Calculated properties

formula  symmetry  system  functional  remark  result  observed
scandium titanium nitride ScTi₄N₄  I4/m  -  r²SCAN  -  r2SCAN square-wire resistivity ρ (w = 8 nm, T = 300 K, any SOC correction included) 26.8 μΩ cm; Drude momentum relaxation time of electrons at 300 K in r2SCAN, with any spin-orbit coupling correction included 14.4 fs; phonon contribution to the electrical resistivity at 77 K (Ziman formula) 1.15 μΩ cm; Drude plasma frequency from r2SCAN, SOC-corrected where applicable 3.75 eV; (1/ρ)(dρ/dT) of the phonon-limited resistivity at 300 K in r2SCAN with any SOC correction 0.484 % per K; maximum-to-minimum directional resistivity ratio from r2SCAN with any spin-orbit coupling correction 1.91  -
hafnium silicide Hf₃Si  Cmcm  -  r²SCAN  -  enthalpy of formation -0.5 eV/atom  -
ZnIn5  I4/mcm  -  r²SCAN  -  total magnetic moment per atom 0.0 μB/atom  -
Ga2SiSe  I-42d  -  phonons at Γ and the response to a field (r2SCAN)  -  zero-frequency dielectric constant ε(0) given to AMSET 14.3; effective PO phonon energy ħω_PO 27 meV  -
wurtzite MgTe  -  (101̄0) surface  r2SCAN+rVV10  -  ionization potential 6.1 eV  -
sodium gallium germanide Na₆GaGe₂  R3̄m  (011̄2) surface  r2SCAN+rVV10  -  work function Φ 2.2 eV  -
barium gold tin sulfide BaAu₂SnS₄  I222  -  perturbation theory (r2SCAN)  -  ε∞ (AMSET input) 6.3  -
chalcopyrite GeMgP₂  -  temperature: 100  HSE  -  κL,c (100 K, BTE, HSE06) 118.37 W/m·K  -
O₈Se₂VY  P2₁/c  -  Boltzmann equation in r2SCAN  -  Wigner coherence term as a fraction of the total lattice thermal conductivity at 300 K (r2SCAN, Boltzmann transport) 37.09 %; κL anisotropy (max/min) at 300 K from the r²SCAN phonon BTE 1.52; lattice contribution to the thermal conductivity along the least conducting axis at 300 K, calculated by solving the BTE with the r²SCAN functional 0.78 W/m·K; average phonon linewidth-to-frequency ratio at 300 K from the Boltzmann transport equation with r2SCAN 4.25 %  -
yttrium aluminum sulfide YAlS₃  Ama2  -  r²SCAN  -  total magnetic moment per atom 0.0 μB/atom  -
sodium magnesium tin telluride Na₂MgSnTe₄  C2  -  r2SCAN+rVV10  -  cell volume per atom 33 A^3/atom  -
Ni2FeSbO6  R3  -  HSE  -  calculated minimum direct band gap 3.30 eV; bandgap calculated with spin–orbit coupling (SOC) 3.24 eV  -
HfNi5  F-43m  -  r2SCAN+rVV10  -  bulk modulus B0 212 GPa  -
NOP  Cc  -  HSE  -  calculated band gap 6.7 eV  -
Nd4InTe3  I4/mmm  -  r²SCAN  4f moments left out  total magnetic moment per atom 0.0 μB/atom  -
BiFeO₆SrTi  R3  -  r2SCAN+U with the gap of HSE06, with independent particles  -  imaginary part of the film's refractive index at 248 nm 0.85; film n at 248 nm 2.99  -
cubic antiperovskite IK₃O  -  -  r²SCAN  -  cell volume per atom 30 A^3/atom  volume 29.49 Å³/atom (diffraction)
Y6Ir2O  C2/m  -  r2SCAN, with independent particles  -  imaginary part of the film's refractive index at 365 nm 2.17; film n at 365 nm 2.23  -
sodium boride NaB₆  Pm3̄m  -  r2SCAN, from the optical spectrum  -  intraband plasma frequency 4.98 eV  -
1T-Te₂Zr  P3̄m1  -  G0W0 from r2SCAN  -  excited-electron lifetime at 2 eV from one-shot GW 3.6 fs; electron λ_inel (2 eV, G₀W₀) 0.8 nm; electron λ_inel (5 eV, G₀W₀) 1.3 nm; G0W0 quasiparticle lifetime of holes 2 eV below the Fermi level 6.4 fs; hole IMFP at 2 eV (G0W0) 2.8 nm  -
strontium gallium oxide SrGa₂O₄  P6₃  -  r²SCAN  -  enthalpy of formation -2.4 eV/atom  -
perovskite O₃ScSm  -  -  HSE  4f moments left out  total magnetic moment per atom 0.0 μB/atom  -
Sr₃Cu₄Zn₄ intermetallic  Immm  (103) surface  r²SCAN  -  work function Φ 2.8 eV  -
Ti₄ZnGa₅ intermetallic  P4/m  spin-orbit: if heavy  linear response in r2SCAN  -  electron-phonon coupling constant 0.26  -
Mg6TiO8  Fm-3m  -  HSE  -  phonon thermal conductivity in the direction of highest conductivity at 600 K from HSE06 Boltzmann transport calculations 5.71 W/m·K  -
copper zinc gallium sulfide CuZn₃GaS₅  P1  (010) surface  r²SCAN  -  surface energy per unit area 0.5 J/m²  -
Cs2SnTe5  I4/mcm  -  r2SCAN+rVV10  -  lattice thermal conductivity along the most conductive direction at 300 K (BTE, r2SCAN) 0.86 W/m·K  -
BCuHg₂Se₄  I4̄  -  HSE  -  calculated band gap 0.7 eV  -
La₂Cu₂Al intermetallic  C2/c  (021) surface  r²SCAN  -  surface energy per unit area 0.9 J/m²  -
CaAl2O4  P21/c  temperature: 300  Boltzmann equation in r2SCAN  -  average phonon linewidth-to-frequency ratio at 300 K from the Boltzmann transport equation with r2SCAN 2.07 %; Wigner coherence term as a fraction of the total lattice thermal conductivity at 300 K (r2SCAN, Boltzmann transport) 29.81 %  -
O₄SiV₂  Fd3̄m  -  r2SCAN+U  -  total magnetic moment per atom 0.0 μB/atom  -
samarium holmium silicide Sm₂Ho₃Si₄  P2₁/c  -  Meep, on r2SCAN  -  wire-grid polarizer extinction ratio at 365 nm 25.8 dB; wire grid polarizer transmission (365 nm) 65 %  -